First-principles data

Li10Zn4O9 (P42/nmc), +0.5% biaxial strain in the (001) plane | DFT-PBEsol | V/N: 9.5 Å^3/atom
cubic CoRu7 (Fm-3m, no. 225) | DFT-r2SCAN | V/N: 13.2 Å^3/atom
fluorite-type PtAl2 | EAM (force field) | V/N: 16.9 Å^3/atom [expt.: volume = 17.20 Å³/atom (diffraction)]
In2SbAs (P-4m2), +1% uniaxial strain along [110] | DFT-r2SCAN | V/N: 31.9 Å^3/atom
tetragonal Sr2PtCoSi2 (P-4m2, no. 115), (001) plane strained biaxially by -1.6% | DFT-PBEsol | V/N: 22.5 Å^3/atom
tetragonal CO2 (P4_2/mnm, no. 136) | DFT (LDA) | V/N: 11.7 Å^3/atom [expt.: CO2 (Pa-3): volume = 14.82 Å³/atom (150 K, diffraction)]
tetragonal Fe5Co2Pd (I-4m2, no. 119) | DFT-PBEsol (remark: doubtful: the cells may differ in a second way, such as a distortion that only some of them made, so their differences needn't come from the stated change) | V/N: 11.6 Å^3/atom
hexagonal SrNiO3 (P6_3/mmc, no. 194) | r2SCAN+rVV10 | V/N: 11.7 Å^3/atom
TiNiAl6 (C2) | DFT-PBEsol | V/N: 14.7 Å^3/atom
tetragonal Sc4PtAg3 (P4/mmm, no. 123) | MS-B86bl | V/N: 19.5 Å^3/atom
orthorhombic NbRu4Al3 (Cmmm, no. 65), (100) plane strained biaxially by +0.8% | DFT-HSE06 | V/N: 13.9 Å^3/atom
tetragonal Fe4CoPd3 (P4/mmm, no. 123) | EAM (force field) | V/N: 12.9 Å^3/atom